Mg3Cd5C4 in P-43m
functional: MACE-MPA-0 (machine-learned potential)
volume: 15.8 Å³ per atom

AlSbF6 in C2/m
functional: PBEsol
volume: 15.0 Å³ per atom

ZrSi2-type HfGe2
functional: HSE06
volume: 17.8 Å³ per atom
experiment: volume 18.03 Å³/atom (diffraction)

tetragonal CaCuO2 in P4/mmm, +0.8% biaxial strain in the (110) plane
functional: MS-PBEl
volume: 12.3 Å³ per atom

Ca2La2Ru in P4/mmm
functional: r2SCAN
volume: 35.7 Å³ per atom

orthorhombic ordered HgS0.4Se0.6 in Imm2
functional: Stillinger-Weber (force field)
volume: 26.9 Å³ per atom

trigonal GaAl2N3 in P-3m1
functional: r2SCAN
volume: 8.6 Å³ per atom

monoclinic CsRbH2S2 in Pm
functional: r2SCAN+SOC
volume: 29.1 Å³ per atom

tetragonal Ta3Si4 in I4/mmm
functional: r2SCAN
volume: 15.1 Å³ per atom

tetragonal TaZr4Zn3 in P4/mmm
functional: r2SCAN
volume: 19.0 Å³ per atom

monoclinic CaV2O6 in C2/m, -1.5% biaxial strain in the (001) plane
functional: PBEsol
remark: doubtful: two programs disagree under PBEsol
volume: 14.6 Å³ per atom

monoclinic ordered Mg0.25Zn0.75Te in Pm
functional: r2SCAN
volume: 29.9 Å³ per atom

AuLiCuPSe4 in I-4
functional: r2SCAN
volume: 22.2 Å³ per atom

tetragonal BaFeCoP2 in I-4m2
functional: HSE12s
volume: 17.2 Å³ per atom

tetragonal MgHf2Zr in P4mm
functional: LDA
volume: 21.1 Å³ per atom

hexagonal Cd3S2Te in P6_3mc
functional: r2SCAN
volume: 28.4 Å³ per atom

hexagonal Nb4GaC2P in P-6m2
functional: PBEsol
volume: 13.8 Å³ per atom

Bi3AsS6 in R3m
functional: MACE-MPA-0+D3(BJ) (machine-learned potential)
volume: 24.3 Å³ per atom

cubic Na2BiIO6 in Fm-3m
functional: MACE-MPA-0 (machine-learned potential)
volume: 14.8 Å³ per atom

tetragonal Al3BN2P2 in P-4m2, +0.8% biaxial strain in the (001) plane
functional: PET-OMat-S+D3(BJ) (machine-learned potential)
volume: 12.8 Å³ per atom

tetragonal V5Mo3 in P4/mmm
functional: optB86b-vdW
volume: 13.9 Å³ per atom

rhombohedral FrKBr2 in R-3m
functional: r2SCAN+D3(BJ)
volume: 42.3 Å³ per atom

Ga6As5Sb in Pmm2
functional: r2SCAN
volume: 23.7 Å³ per atom

antiperovskite La3AlN
functional: MACE-MPA-0 (machine-learned potential)
volume: 25.9 Å³ per atom